Calculated properties

Crystal & Space group & System & Method & Remark & Result & observed \\
\hline
MoCl$_6$ & P-31m & at 0.5 GPa & DFT-LDA & - & mean atomic volume 21.3 Å³/atom & - \\
Sr$_3$Al$_2$As$_4$ & C2/c & -0.75% biaxial strain in the (100) plane & DFT (PBEsol) & - & energy difference ΔE with respect to the unstrained lattice 0.937 meV per atom; mean in-plane stress σ$_∥$ (positive = tensile) -0.775 GPa & - \\
Zr$_2$MoRh & Fm-3m & - & HSE06 hybrid DFT & - & calculated band-gap energy 0.00 eV & - \\
TiRuIrGa & F-43m & - & DFT-LDA & without LO-TO splitting & highest-frequency Γ mode without LO–TO splitting 250 cm-1 & - \\
MnCuZn$_6$ & P4/mmm & - & DFT (PBEsol) & doubtful: it relaxed to a cell whose proportions differ from the given one's by over 8% & magnetic moment 0.36 μ_B/atom & - \\
Y$_2$NiAuC & P4/mmm & - & r2SCAN meta-GGA & - & mean atomic volume 18.2 Å³/atom & - \\
Cu$_2$AgZn & P4/mmm & - & DFT (PBEsol) & doubtful & average band velocity magnitude at E$_F$ 10.37 10⁵ m/s & - \\
Ba$_2$P & I4/mmm & - & HSE06 hybrid DFT & without LO-TO splitting & highest-frequency Γ mode without LO–TO splitting 221 cm-1 & - \\
SnSiO$_4$ & I-4 & -3.6% uniaxial strain along [100] & DFT (PBEsol) & - & energy difference ΔE with respect to the unstrained lattice 2.670 meV per atom; uniaxial stress (tension positive) -1.178 GPa & - \\
Ca$_4$SnP & P4/mmm & - & PET-MAD-S 1.6 (machine-learned potential) & - & isotropic shear modulus μ (Hill approximation) 18.16 GPa; VRH Young's modulus 46.64 GPa; C$_{11}$ 61.05 GPa; C$_{12}$ 30.12 GPa; C$_{13}$ 16.24 GPa; C$_{33}$ 76.38 GPa & - \\
Zn$_5$S$_2$Se$_3$ & R3m & - & r2SCAN meta-GGA & - & mean atomic volume 21.4 Å³/atom & - \\
TiWIr$_6$ & P4/mmm & - & HSE06 hybrid DFT & - & density of states within about 0.2 eV of the Fermi energy 0.211 states/eV per atom & - \\
orthorhombic copper germanium selenide & Imm2 & - & PET-OMAD-S (machine-learned potential) & - & isotropic shear modulus μ (Hill approximation) 23.96 GPa; VRH Young's modulus 64.31 GPa; ν$_{VRH}$ 0.342; polycrystalline longitudinal sound velocity 4.181 km s⁻¹; shear sound speed (polycrystalline) 2.047 km s⁻¹; elastic-constant Debye temperature T$_D$ 247.6 K & longitudinal speed of sound 4.02 km/s (298 K, ultrasonic), transverse speed of sound 2.41 km/s (298 K, ultrasonic), Debye temperature 168 K \\
LaCu2BiO2Se2 & P4mm & - & r²SCAN+D3(BJ) & - & mean atomic volume 17.4 Å³/atom & - \\
Sr$_5$Mg & P-62m & - & r2SCAN meta-GGA & doubtful: the average over energy may be far from the value at the Fermi level itself, and can even change the other way & density of states within about 0.2 eV of the Fermi energy 0.982 states/eV per atom & - \\
Mg$_2$YCo$_2$ & I4/mmm & - & r²SCAN+SOC & - & magnetic moment 0.52 μ_B/atom & - \\
hcp Mg & P63/mmc & -2.4% uniaxial strain along [11-20] & MS-B86bl & - & mean atomic volume 23.1 Å³/atom & unstrained Mg (P63/mmc): volume 23.24 Å³/atom (diffraction) \\
TiNb & I4/mmm & - & rev-vdW-DF2 & - & density of states within about 0.2 eV of the Fermi energy 1.852 states/eV per atom & - \\
FeRhCo$_4$ & Amm2 & - & DFT (PBEsol) & - & calculated band-gap energy 0.00 eV & - \\
V$_2$Ir$_3$Mg & P4/mmm & - & LDA (VWN) & - & density of states within about 0.2 eV of the Fermi energy 0.954 states/eV per atom & - \\
Ti3WCN & Imm2 & - & DFT (PBEsol) & - & bulk modulus K 207 GPa & - \\
LaIrZn & P-6m2 & +2.4% uniaxial strain along [1-100], other dimensions held & r2SCAN meta-GGA & - & mean distance to the closest neighbouring atom 2.752 angstrom; shortest Ir–X distance (X in the first shell) 2.525 angstrom; largest Ir–ligand distance in the first coordination shell 2.536 angstrom & - \\
AgAlTe2O8 & C2/m & - & DFT-LDA & - & calculated minimum direct band gap 0.525 eV & - \\
YBO2Se & Cmc21 & - & r²SCAN+D3(BJ) & - & ΔE$_f$ -2.72 eV per atom & - \\
LaCr$_2$SiGeC & P4mm & - & LDA+SOC & - & density of states within about 0.4 eV of the Fermi energy 0.868 states/eV per atom; maximum spin magnetic moment on a single atom 0.608 Bohr magnetons; maximum absolute local orbital moment 0.002 Bohr magnetons & - \\
beta-gallium mononitride & - & at 3 GPa & r2SCAN meta-GGA & - & mean atomic volume 11.3 Å³/atom & GaN (P63mc) at ambient pressure: volume 11.52 Å³/atom (diffraction) \\
Rh$_4$Ni & I4/m & at 10 GPa & HSE03 & - & density of states within about 0.2 eV of the Fermi energy 1.059 states/eV per atom & - \\
Al$_3$InP$_2$AsSb & P1 & - & GW (G0W0 from HSE06) & - & calculated band-gap energy 2.00 eV & - \\
BaPtSi$_3$ & I4mm & - & DFT-LDA & - & ΔE$_f$ -0.69 eV per atom & - \\
ZnCdAt4 & I-4 & 1 + 1 superlattice & DFT (PBEsol) & - & mean atomic volume 41.1 Å³/atom & - \\
SbAlPAs & Cc & - & DFT (PBEsol) & - & ΔE$_f$ -0.08 eV per atom & - \\
27R-carborundum & - & - & HSE06 hybrid DFT & without LO-TO splitting & highest-frequency Γ mode without LO–TO splitting 979 cm-1 & SiC (3-layer polytype, F-43m): highest zone-centre phonon 795 cm⁻¹ (Raman) \\